Calculated properties

PBE predicts that CdI2-type RhTe2 ((0001) biaxial strain, ε = -2.4%) has a mean atomic volume of 26 Å^3/atom. In experiments on unstrained RhTe2 (Pa-3), the volume is 22.27 Å³/atom (diffraction).
r2SCAN predicts that BeTiCTe in I212121, No. 24 has a mean atomic volume of 18 Å^3/atom.
PBEsol predicts that MnAs in Pnma, No. 62 has a mean atomic volume of 14 Å^3/atom.
LDA predicts that CrBr2 in P-1, No. 2 has a mean atomic volume of 24 Å^3/atom.
PET-MAD-S 1.6 (machine-learned potential) predicts that Li4BN2Cl in P4/mmm, No. 123 has a mean atomic volume of 17 Å^3/atom.
LDA predicts that Pb2O3 in Cmcm, No. 63 has a mean atomic volume of 15 Å^3/atom. Measurements on Pb2O3 (P21/c) find a volume of 15.28 Å³/atom (diffraction).
PBE gives BaSrRu2O6 in P4/mmm, No. 123 ([110] axis strained uniaxially by +1%) a mean atomic volume of 13 Å^3/atom.
PW91 predicts that Hf2AgCd in P4mm, No. 99 ((001) biaxial strain, ε = -1.5%) has a mean atomic volume of 21 Å^3/atom.
r2SCAN+D3(BJ) gives CuAlTe2 in P3m1, No. 156 a mean atomic volume of 27 Å^3/atom.
PBE+U gives MgZn3Cr8O16 in Cm, No. 8 a mean atomic volume of 11 Å^3/atom.
PET-OMAD-S (machine-learned potential) predicts that ordered PtCd0.5Zn0.5 in P4/mmm, No. 123 has a mean atomic volume of 15 Å^3/atom. As measured, PtCd0.5Zn0.5 (P4/mmm) has a volume of 15.22 Å³/atom (diffraction).
PET-MAD-S 1.6+D3(BJ) (machine-learned potential) gives GaS in R3m a mean atomic volume of 21 Å^3/atom. Measurements on GaS (P63/mmc) find a volume of 21.57 Å³/atom (diffraction).